Computed values

We ran DFT (PBEsol) on orthorhombic Mo2 Nb1 W1 in Imm2 and found that its cell volume per atom is 16 A^3/atom.

We ran HISS+SOC on orthorhombic Au3 Cu5 in Cmmm (+1.2% biaxial strain parallel to (001)) and found that its cell volume per atom is 14 A^3/atom.

When orthorhombic K2 S2 Te1 in Cmc21 is calculated with DFT (r2SCAN), the cell volume per atom is 30 A^3/atom.

We ran DFT (PBEsol) on rhombohedral ordered Ge0.25Si0.75 in R-3 (-0.5% biaxial strain parallel to (0001)) and found that its cell volume per atom is 18 A^3/atom.

When hexagonal MnPtGa in P63/mmc is calculated with PET-OMat-S (machine-learned potential), the cell volume per atom is 15 A^3/atom. When MnPtGa (P63/mmc) is measured, the volume is 15.08 Å³/atom (diffraction).

When Mg2TiO4 in P-3m1 is calculated with DFT (LDA), the cell volume per atom is 11 A^3/atom.

We ran PET-OMat-S (machine-learned potential) on orthorhombic Hf1 Mo1 Pt4 in Pmmm and found that its cell volume per atom is 16 A^3/atom.

When cubic Be5 Zn1 in F-43m is calculated with DFT (r2SCAN), the cell volume per atom is 9 A^3/atom.

We ran r2SCAN+rVV10 on monoclinic As1 P1 S4 Sc6 in C2/m and found that its cell volume per atom is 18 A^3/atom.

When wurtzite magnesium telluride in P63mc (+1.5% biaxial strain parallel to (0001)) is calculated with WC, the cell volume per atom is 34 A^3/atom. Experimentally, unstrained MgTe (P63mc) has a volume of 32.42 Å³/atom (diffraction).

We ran DFT (r2SCAN) on BiSO3F in P21/m and found that its cell volume per atom is 17 A^3/atom.

When Ti6Zn2Al3In in I4mm is calculated with DFT (r2SCAN), the cell volume per atom is 16 A^3/atom.

When hcp titanium (-2.4% biaxial strain parallel to (10-10)) is calculated with vdW-DF, the cell volume per atom is 17 A^3/atom. In the lab, unstrained Ti (P63/mmc) shows a volume of 17.64 Å³/atom (diffraction).

When tetragonal Hf1 Ti2 Zn1 in P4/mmm is calculated with DFT (r2SCAN), the cell volume per atom is 18 A^3/atom.

When Sr4As2N in I4/mmm is calculated with PET-OMat-S (machine-learned potential), the cell volume per atom is 29 A^3/atom.

We ran optB86b-vdW on trigonal C1 N1 Nb2 V2 in P3m1 and found that its cell volume per atom is 12 A^3/atom.

When La2Pd2GeAs in P-6m2 (at 2 GPa) is calculated with rVV10, the cell volume per atom is 23 A^3/atom.

When monoclinic As1 P3 Te6 in Cm is calculated with HSE06+D3(BJ), the cell volume per atom is 25 A^3/atom.

We ran PET-OMat-S (machine-learned potential) on In2GaN2As in P3m1 and found that its cell volume per atom is 18 A^3/atom.

When orthorhombic BaZnO2 (barium zincate) in Cmcm is calculated with DFT (PBEsol), the cell volume per atom is 15 A^3/atom. In experiments on BaZnO2 (P3121), the volume is 16.84 Å³/atom (diffraction).

We ran r2SCAN+rVV10 on L12 titanium trialuminide and found that its cell volume per atom is 15 A^3/atom.

We ran DFT (r2SCAN) on tetragonal Bi1 Se4 Ta1 in I41/a and found that its cell volume per atom is 28 A^3/atom.

We ran hybrid DFT (HSE06) on chalcopyrite zinc silicon nitride (+1% biaxial strain parallel to (110)) and found that its cell volume per atom is 10 A^3/atom.

We ran DFT (PBEsol) on monoclinic Be4 C1 N8 Si3 in C2 (-3.6% strain applied along the [001] axis) and found that its cell volume per atom is 8 A^3/atom.